1. trigonal Te (P3121): r2SCAN meta-GGA electron-phonon contribution to the band gap temperature coefficient at 300 K (fixed lattice) -0.20 meV/K, explicit (electron-phonon) part of the zero-point shift of E_g -18 meV, phonon-induced band gap shift at 300 K (fixed lattice, including zero-point motion) -65 meV
2. sulvanite Cu3NbTe4 (P-43m): r2SCAN meta-GGA slope of E_g(T) at 300 K from lattice expansion alone 0.06 meV/K, zero-point lattice expansion (ZPLE) contribution to the band gap ZPR 6 meV, thermal expansion (TE) correction to the static-lattice bandgap at 300 K 20 meV
3. rutile GeO2 (P42/mnm): r2SCAN meta-GGA temperature derivative of the energy gap at 300 K -0.51 meV/K, band gap ZPR -478 meV, band-gap renormalisation ΔE_g at T = 300 K -546 meV, E_g(300 K) − E_g(0 K) -68 meV, average electronic dielectric constant 4.00 [observed: electronic permittivity 4.4 (along c)]
4. calcium nitride fluoride (Ca2NF) (Fd-3m, no. 227): r2SCAN meta-GGA electron-phonon contribution to the band gap temperature coefficient at 300 K (fixed lattice) -0.93 meV/K, explicit (electron-phonon) part of the zero-point shift of E_g -466 meV, phonon-induced band gap shift at 300 K (fixed lattice, including zero-point motion) -638 meV
5. InGa3O6 (Cm): r2SCAN meta-GGA electron-phonon contribution to the band gap temperature coefficient at 300 K (fixed lattice) -0.74 meV/K, explicit (electron-phonon) part of the zero-point shift of E_g -425 meV, phonon-induced band gap shift at 300 K (fixed lattice, including zero-point motion) -560 meV
6. thortveitite-type indium disilicate: r2SCAN meta-GGA slope of E_g(T) at 300 K from lattice expansion alone -0.07 meV/K, zero-point lattice expansion (ZPLE) contribution to the band gap ZPR -55 meV, thermal expansion (TE) correction to the static-lattice bandgap at 300 K -62 meV
7. As1 Cs1 Mg1 (P4/nmm, no. 129): r2SCAN meta-GGA electron-phonon contribution to the band gap temperature coefficient at 300 K (fixed lattice) -0.25 meV/K, explicit (electron-phonon) part of the zero-point shift of E_g -73 meV, phonon-induced band gap shift at 300 K (fixed lattice, including zero-point motion) -118 meV
8. YAlO3 (Pnma): r2SCAN meta-GGA slope of E_g(T) at 300 K from lattice expansion alone -0.05 meV/K, zero-point lattice expansion (ZPLE) contribution to the band gap ZPR -19 meV, thermal expansion (TE) correction to the static-lattice bandgap at 300 K -27 meV
9. cubic perovskite rubidium magnesium fluoride (Pm-3m, no. 221): r2SCAN meta-GGA slope of E_g(T) at 300 K from lattice expansion alone -0.50 meV/K, zero-point lattice expansion (ZPLE) contribution to the band gap ZPR -101 meV, thermal expansion (TE) correction to the static-lattice bandgap at 300 K -198 meV
10. 6H-zinc sulphide (P63mc, no. 186): r2SCAN meta-GGA slope of E_g(T) at 300 K from lattice expansion alone -0.09 meV/K, zero-point lattice expansion (ZPLE) contribution to the band gap ZPR -25 meV, thermal expansion (TE) correction to the static-lattice bandgap at 300 K -38 meV
11. lithium niobite (LiNbO2) (R3m, no. 160): r2SCAN meta-GGA temperature derivative of the energy gap at 300 K -0.52 meV/K, band gap ZPR -290 meV, band-gap renormalisation ΔE_g at T = 300 K -378 meV, E_g(300 K) − E_g(0 K) -88 meV, average electronic dielectric constant 8.20
12. Mg1 Se8 Zn7 (F-43m, no. 216): r2SCAN meta-GGA slope of E_g(T) at 300 K from lattice expansion alone -0.08 meV/K, zero-point lattice expansion (ZPLE) contribution to the band gap ZPR -18 meV, thermal expansion (TE) correction to the static-lattice bandgap at 300 K -31 meV
13. Cu1 Ge1 S7 Y3 (P63, no. 173): r2SCAN meta-GGA temperature derivative of the energy gap at 300 K -0.79 meV/K, band gap ZPR -180 meV, band-gap renormalisation ΔE_g at T = 300 K -330 meV, E_g(300 K) − E_g(0 K) -150 meV, average electronic dielectric constant 7.10
14. Al1 B1 Cu2 S4 (I-4, no. 82): r2SCAN meta-GGA temperature derivative of the energy gap at 300 K -0.11 meV/K, band gap ZPR -74 meV, band-gap renormalisation ΔE_g at T = 300 K -89 meV, E_g(300 K) − E_g(0 K) -15 meV, average electronic dielectric constant 6.80
15. As1 Ga4 P3 (P-43m, no. 215): r2SCAN meta-GGA slope of E_g(T) at 300 K from lattice expansion alone 0.02 meV/K, zero-point lattice expansion (ZPLE) contribution to the band gap ZPR 7 meV, thermal expansion (TE) correction to the static-lattice bandgap at 300 K 10 meV
16. theta-aluminum oxide: r2SCAN meta-GGA electron-phonon contribution to the band gap temperature coefficient at 300 K (fixed lattice) -0.52 meV/K, explicit (electron-phonon) part of the zero-point shift of E_g -691 meV, phonon-induced band gap shift at 300 K (fixed lattice, including zero-point motion) -757 meV
17. zirconium trisulfide (ZrS3) (P21/m, no. 11): r2SCAN meta-GGA electron-phonon contribution to the band gap temperature coefficient at 300 K (fixed lattice) -0.27 meV/K, explicit (electron-phonon) part of the zero-point shift of E_g -80 meV, phonon-induced band gap shift at 300 K (fixed lattice, including zero-point motion) -126 meV
18. Cd1 Se4 Zn3 (Amm2, no. 38): r2SCAN meta-GGA temperature derivative of the energy gap at 300 K -0.35 meV/K, band gap ZPR -69 meV, band-gap renormalisation ΔE_g at T = 300 K -143 meV, E_g(300 K) − E_g(0 K) -74 meV, average electronic dielectric constant 6.50
19. Al1 Ga1 Sb2 (R3m, no. 160): r2SCAN meta-GGA temperature derivative of the energy gap at 300 K -0.31 meV/K, band gap ZPR -46 meV, band-gap renormalisation ΔE_g at T = 300 K -111 meV, E_g(300 K) − E_g(0 K) -65 meV, average electronic dielectric constant 12.50
20. MgSO4 (Cmcm): r2SCAN meta-GGA slope of E_g(T) at 300 K from lattice expansion alone -0.22 meV/K, zero-point lattice expansion (ZPLE) contribution to the band gap ZPR -67 meV, thermal expansion (TE) correction to the static-lattice bandgap at 300 K -106 meV
21. β-silicon triboride: r2SCAN meta-GGA electron-phonon contribution to the band gap temperature coefficient at 300 K (fixed lattice) -0.24 meV/K, explicit (electron-phonon) part of the zero-point shift of E_g -190 meV, phonon-induced band gap shift at 300 K (fixed lattice, including zero-point motion) -222 meV
22. In1 Si1 Te3 (P-31m, no. 162): r2SCAN meta-GGA electron-phonon contribution to the band gap temperature coefficient at 300 K (fixed lattice) -0.19 meV/K, explicit (electron-phonon) part of the zero-point shift of E_g -33 meV, phonon-induced band gap shift at 300 K (fixed lattice, including zero-point motion) -78 meV
23. YCuOSe (P4/nmm): r2SCAN meta-GGA temperature derivative of the energy gap at 300 K -0.39 meV/K, band gap ZPR -146 meV, band-gap renormalisation ΔE_g at T = 300 K -212 meV, E_g(300 K) − E_g(0 K) -66 meV, average electronic dielectric constant 7.00
24. rock-salt ScN (Fm-3m): r2SCAN meta-GGA slope of E_g(T) at 300 K from lattice expansion alone 0.04 meV/K, zero-point lattice expansion (ZPLE) contribution to the band gap ZPR 14 meV, thermal expansion (TE) correction to the static-lattice bandgap at 300 K 20 meV